First-principles data

With r2SCAN+U, we obtain for Cr3F8 (P-1) an atomic volume of 13.7 A^3/atom.
Calculations on KCu$_3$S$_2$ (R$\bar{3}$m, rhombohedral) with DFT (PBE) yield an atomic volume of 25.9 A^3/atom. As measured, KCu3S2 (C2/m) has a volume of 18.23 Å³/atom (diffraction).